Computed values

Formula & Symmetry & Case & Theory & Remark & Result & measured \\
\hline
InB$_{4}$P$_{3}$As$_{2}$ & I$\bar{4}$m2 & - & HSE06 & without LO-TO splitting & highest Γ-point phonon frequency 828 1/cm & - \\
ZnHfN$_{2}$ & I4$_{1}$/amd & - & PET-OMAD-S (machine-learned potential) & - & elastic stiffness coefficient c$_{44}$ 110.8 GPa; Poisson's ratio from the Hill-averaged bulk and shear moduli 0.290; longitudinal sound velocity v$_{l}$ (polycrystalline) 5.820 km s⁻¹; isotropic aggregate V$_{S}$ 3.167 km s⁻¹; Debye temperature Θ$_{D}$ from the average sound velocity 472.4 K & - \\
Rb$_{2}$LiIrBr$_{6}$ & P$\bar{3}$m1 & +1.2% (11$\bar{2}$0) biaxial strain & PBEsol & without LO-TO splitting & highest Γ-point phonon frequency 266 1/cm & - \\
RbLiCdO$_{2}$ & C2/m & +3% (001) biaxial strain & HSE06 & - & computed band gap 2.5 eV & - \\
Sr$_{3}$GeO$_{5}$ & P$\bar{4}$3m & - & r2SCAN+rVV10 & - & formation energy from the elements -2.8 eV atom⁻¹ & - \\
Mg$_{2}$RuGa$_{3}$ & R$\bar{3}$m & - & PBEsol & - & average DOS within approximately ±0.2 eV of the Fermi level 0.381 states/eV per atom; modulus of rigidity (Hill average) 61.53 GPa; VRH Young's modulus 153.9 GPa; elastic stiffness coefficient c$_{11}$ 159.6 GPa; elastic stiffness coefficient c$_{12}$ 57.68 GPa; elastic stiffness coefficient c$_{13}$ 67.27 GPa & - \\
SiCl$_{3}$ & R$\bar{3}$ & at a pressure of 4 GPa & HSE06+BSE & - & binding energy of the first direct exciton 1.341 eV; E$_{X}$ (lowest bright state) 4.992 eV; real part of the complex refractive index at 589 nm with excitonic effects 1.915 & - \\
LaAuSe2 & C2/m & on the lattice of LaAuS2 & PBEsol & without LO-TO splitting & highest Γ-point phonon frequency 290 1/cm & - \\
TiNbCSi & Pmm2 & - & vdW-DF2 & - & average volume per atom 15 Å³ per atom & - \\
Ca$_{2}$C$_{3}$ & Pnnm & - & PBEsol & - & effective mass of electrons 0.70 m_e & - \\
SrCaNI & R-3m & - & PBEsol & - & lowest q = 0 optical phonon frequency ν$_{opt}$ (minus sign if imaginary) 49.01 1/cm; ⟨ε$_{∞}$⟩ 5.788; zero-frequency electronic refractive index (directional average) 2.406; birefringence (n$_{e}$ − n$_{o}$) -0.006 & - \\
HgSe & P4$_{2}$/mnm & - & PBEsol & - & average volume per atom 30 Å³ per atom & HgSe (F-43m): volume = 27.98 Å³/atom (diffraction) \\
KBiSe$_{2}$ & R3m & - & r2SCAN+D3(BJ)-ATM & - & effective mass of electrons 0.20 m_e & - \\
layered hexagonal MgMoN$_{2}$ & - & +0.8% (11$\bar{2}$0) biaxial strain & PBEsol & - & lowest q = 0 optical phonon frequency ν$_{opt}$ (minus sign if imaginary) 117.6 1/cm; average κ$_{L}$ at room temperature 49.86 W/m-K; κ$_{lat}$ ⊥ c at room temperature 61.98 W/m-K; κ$_{ph}$ ∥ c at room temperature 25.62 W/m-K; average κ$_{L}$ at room temperature (isotopically pure) 60.15 W/m-K & - \\
SrPd$_{4}$Ag & F$\bar{4}$3m & - & PBEsol & - & intrinsic resistivity at 300 K 20 μΩ·cm & - \\
BiRhCl$_{6}$ & C2 & - & HSE06+D3(BJ) & - & lowest q = 0 optical phonon frequency ν$_{opt}$ (minus sign if imaginary) -41.45 1/cm & - \\
HgCrF6 & R-3 & - & HSE06 & - & lowest q = 0 optical phonon frequency ν$_{opt}$ (minus sign if imaginary) 75.75 1/cm & - \\
cubic BaSnO$_{3}$ & - & - & N12 & - & average volume per atom 14 Å³ per atom & volume = 13.87 Å³/atom (diffraction) \\
CaSr$_{2}$As$_{2}$ & P$\bar{3}$m1 & - & WC & - & hole effective mass m$_{h}$* harmonically averaged over directions 0.230 m_e & - \\
RuPt & P4/nmm & - & r2SCAN & - & average volume per atom 14 Å³ per atom & - \\
AlC$_{2}$ & P6/mmm & at the lattice parameters of AlB$_{2}$ & PET-OMat-S (machine-learned potential) & without LO-TO splitting & highest Γ-point phonon frequency 286 1/cm & - \\
Sc3BiSe4Te2 & Cm & - & r2SCAN & - & effective mass of electrons 0.68 m_e & - \\
TaIr & P4/mmm & +1.5% uniaxial strain along [100], other dimensions held & HSE06 & - & lowest q = 0 optical phonon frequency ν$_{opt}$ (minus sign if imaginary) 119.6 1/cm & - \\
CsZnAlF$_{6}$ & P312 & - & AM05 & - & average volume per atom 17 Å³ per atom & - \\